Simulation summary

r²SCAN+U gives Fe2SiO4 (space group R-3, rhombohedral) a largest sphere-integrated spin magnetic moment of 3.50 μB. As measured, Fe2SiO4 (Pnma) has an ordered moment of 4.4 μB (single crystal, for Fe, single-crystal neutron diffraction).

r²SCAN+rVV10 predicts that Bi4CaSr (space group Pm, monoclinic) has a strontium 4d density of states at the Fermi energy per eV per strontium atom of 0.13, a calcium 3d density of states at the Fermi energy per eV per calcium atom of 0.12, a bismuth 6s density of states at the Fermi energy per eV per bismuth atom of 0.019 and a bismuth 6p density of states at the Fermi energy per eV per bismuth atom of 0.29.

r2SCAN gives HfTaNiP (space group P21/m) a Vzz(Hf) of 6.71 ×10²¹ V/m², a Hf-site field-gradient asymmetry parameter of 0.74, a Hf quadrupolar coupling magnitude of 547 MHz, a highest nuclear quadrupole resonance frequency of hafnium of 110 MHz, a Vzz(Ta) of -8.01 ×10²¹ V/m² and a Ta-site field-gradient asymmetry parameter of 0.32.

r2SCAN predicts that Co3TaTi2 (space group P4/mmm, tetragonal) has a plasma frequency of 3.78 eV, a √⟨v_F²⟩ of 3.42 ×10⁵ m/s, a ρ·λ of 14.0 ×10⁻¹⁶ Ω m², a plasma frequency along the direction where it is lowest of 3.51 eV, a Drude plasma energy (maximum over directions) of 3.91 eV and a resistivity scaling figure of merit ρλ for the best axis of 13.7 ×10⁻¹⁶ Ω m².

r2SCAN predicts that Sn4PdCo (space group P4/mmm, tetragonal) has a D(EF) of 0.39 per eV per atom.

r²SCAN+rVV10 predicts that Bi3CuTb5 (space group P-62m, hexagonal) has a total magnetic moment μ_tot excluding 4f electrons of 0.00 μB per formula unit.

r²SCAN+rVV10 gives C16H20O (space group P-1, triclinic) an electron m* at 24° relative to [110] of 21 m0 and an electron m* at 10° relative to [1−10] of 36 m0.

r²SCAN+rVV10 gives C11H11N3S2 (space group P-1) an average volume per atom of 10.0 Å³/atom.